C4H12N2S2Zn (C2/c): theory against experiment

Volume: calculated: r²SCAN+rVV10 9.72 Å³/atom | expt.: 10.34 Å³/atom (295 K, diffraction)